Formula, Space group, System, lab value, Method, Remark, Top optical phonon [cm⁻¹]
LiSrZnF6, P312, -0.75% biaxial strain in the (0001) plane, -, MACE-MPA-0 (machine-learned potential), without LO-TO splitting, 406
Cu2NiPt, P4/mmm, on the lattice of Cu2NiCo, -, HSE06, doubtful; without LO-TO splitting, 267
lead(II) telluride, P6_3/mmc, +2.4% biaxial strain in the (11-20) plane, "unstrained PbTe (rocksalt, Fm-3m): highest zone-centre phonon 25.81 cm⁻¹ (single crystal, 100 K, inelastic neutron scattering)", r2SCAN, without LO-TO splitting, 104
Nb8Ni3Ru, C2/m, -3% biaxial strain in the (001) plane, -, PET-OMAD-S (machine-learned potential), without LO-TO splitting, 267
Al4Sb3Se, Pmm2, -, -, r2SCAN, without LO-TO splitting, 326
Cu3TaS3Te, R3m, -, -, PET-MAD-S 1.6 (machine-learned potential), without LO-TO splitting, 416
NaSrCaInBr6, R3, -, -, HSE03+SOC, without LO-TO splitting, 181
Cu5Ni, P4/mmm, -, -, SevenNet-0 (machine-learned potential), without LO-TO splitting, 254
SnGe4SSe4, R3m, -, -, r2SCAN, without LO-TO splitting, 257
AlP, P42/mnm, +1.5% uniaxial strain along [001], -, PBEsol, without LO-TO splitting, 454
CrB-type HfNi, -, -, -, PBEsol, without LO-TO splitting, 227
trirutile-type magnesium tantalate, -, +0.8% uniaxial strain along [110], -, PBEsol, without LO-TO splitting, 870
Mg5S3Se2, Cm, -, -, PBEsol, without LO-TO splitting, 359
HfPd2Ag, P4/mmm, -, -, PBEsol, without LO-TO splitting, 190
RaMgPH, P3m1, -, -, PBEsol, without LO-TO splitting, 941
HgRh2NiC, P4/mmm, -, -, r2SCAN, without LO-TO splitting, 411
ordered CdS0.4Se0.6, R3m, -1% biaxial strain in the (0001) plane, -, Stillinger-Weber (force field), without LO-TO splitting, 372
Sc2SiGeSe6, R3, -1.5% biaxial strain in the (0001) plane, -, r2SCAN+D3(BJ), without LO-TO splitting, 468
Y2NBi, P4/nmm, -, -, PBEsol, without LO-TO splitting, 503
cubic CsO4Cl, -, -, -, PBEsol, without LO-TO splitting, 1042
ScCu2Al3, P6/mmm, -, -, HSE06, without LO-TO splitting, 506
zinc metagermanate, R32, -, -, PBEsol, without LO-TO splitting, 685
RbMg4P2As, P4/mmm, -, -, HSE06, without LO-TO splitting, 355
Sc3HfAl2C2, P3m1, -, -, PBEsol, without LO-TO splitting, 548